Calculations on VLuPO (space group Pmma) (+2% (100) biaxial strain) with r²SCAN yield a volume per atom of 17.4 Å³ per atom. Calculations on molybdenum (Mo) (space group Im-3m) (-2.4% uniaxial strain parallel to [001]) with r²SCAN yield a volume per atom of 15.5 Å³ per atom. Measurements on unstrained Mo (Im-3m) find a volume of 15.59 Å³/atom (diffraction). With MACE-MPA-0 (machine-learned potential), we obtain for AlFeOsTi (space group F-43m) a volume per atom of 13.6 Å³ per atom. Calculations on FeBaSb2O6 (space group R3) with GGA-PBEsol yield a volume per atom of 15.8 Å³ per atom. With PET-OMat-S (machine-learned potential), we obtain for AlIn2N2As (space group P3m1) (+2% (0001) biaxial strain) a volume per atom of 18.4 Å³ per atom. With r²SCAN, we obtain for IrAuS4 (space group P2/m) a volume per atom of 18.9 Å³ per atom. Calculations on Al4Au2Pd (space group R-3m) with SevenNet-l3i5 (machine-learned potential) yield a volume per atom of 18.2 Å³ per atom. With PET-OMAD-S (machine-learned potential), we obtain for In3Ga4SbAs6 (space group R3m) (+1% biaxial strain in the (0001) plane) a volume per atom of 26.3 Å³ per atom. Calculations on Fe3RuTi4 (space group I4/mmm) (I4/mmm ordering, 42% unlike pairs) with r²SCAN yield a volume per atom of 13.2 Å³ per atom. With HISS+SOC, we obtain for stannite CZGSe (+3% uniaxial strain parallel to [110]) a volume per atom of 22.1 Å³ per atom. Measurements on unstrained Cu2ZnGeSe4 (I-42m) find a volume of 21.73 Å³/atom (diffraction). With BEEF-vdW, we obtain for LuSeH (space group P-6m2) a volume per atom of 16.0 Å³ per atom. With BEEF-vdW, we obtain for CrHfN (space group P4/nmm) a volume per atom of 12.0 Å³ per atom. With PET-MAD-S 1.6 (machine-learned potential), we obtain for Pb7Nb10 (space group P-31m) a volume per atom of 21.3 Å³ per atom. Calculations on MnNa3Cl5 (space group I4/mcm) with GGA-PBEsol yield a volume per atom of 23.1 Å³ per atom. With EAM (force field), we obtain for Mo8Ti (space group I4/mmm) a volume per atom of 15.8 Å³ per atom. With GGA-PBEsol, we obtain for tantalum monophosphide (TaP) (space group I41md) (+3% (100) biaxial strain) a volume per atom of 16.0 Å³ per atom.